formula; space group; system; experimental value; method; remark; compression modulus [GPa]
CsGeBiBr6; P312; -; -; HSE06 hybrid DFT; -; 11
CSi7; P-4m2; -; -; r2SCAN meta-GGA; -; 111
C6H6In2F2O4; P-1; -; -; rVV10; -; 26
Au2BaS3SeSi; C2; ordering with C2 symmetry, 50% of pairs unlike; -; PET-OMat-S (machine-learned potential); -; 27
GePt3Sc; P4mm; lattice fixed to that of YPt3Ge; -; MACE-MPA-0 (machine-learned potential); -; 109
HfSi4TiV2; Pmmm; -; -; MACE-MPA-0 (machine-learned potential); -; 144
L12 trinickel aluminide; -; -; bulk modulus = 173.9 GPa (L1_2); HSE03; -; 178
BiGeIn; Cm; lattice fixed to that of InGeSb; -; DFT (PBEsol); -; 73
Ag3BrSe3Te; R3m; -; -; DFT (PBEsol); -; 39
CoTiV2; Immm; -; -; DFT (PBEsol); -; 196
Co2CrSn; Fm-3m; -; -; r2SCAN meta-GGA; -; 184
CdMoTi2; P4/mmm; -; -; PET-MAD-S 1.6 (machine-learned potential); -; 112
In5LiS4Se4; P-42m; -; -; DFT (PBEsol); -; 29
CaIn2Sb; P4/mmm; lattice fixed to that of CaIn2Bi; -; WC; -; 33
thiocarbamide (CH4N2S); P4/nmm; -; -; rev-vdW-DF2; -; 21
As2NbSi2Ti; P4mm; -; -; HSE06 hybrid DFT; -; 157
HgInSbSe; R3m; lattice fixed to that of CdInSbSe; -; DFT (PBEsol); -; 47
rock-salt ZnO; Fm-3m; -; bulk modulus = 194 GPa (powder, 300 K, high-pressure X-ray diffraction); rev-vdW-DF2; -; 174
In2N5Sc3; Immm; -; -; PET-MAD-S 1.6 (machine-learned potential); -; 193
C2Hf3Zr; R-3m; -; -; PET-MAD-S 1.6 (machine-learned potential); -; 106
Al4Ni3Rh; P4/mmm; -; -; SevenNet-0 (machine-learned potential); -; 162
CdCl6CsIn; P312; lattice fixed to that of CsGaCdCl6; -; r2SCAN meta-GGA; -; 24
NbPt6Sn; P4/mmm; -; -; r2SCAN meta-GGA; -; 234
C4H7N3S2; P21/c; -; -; SevenNet-0+D3(BJ) (machine-learned potential); doubtful: it relaxed to a cell whose proportions differ from the given one's by over 8%; 13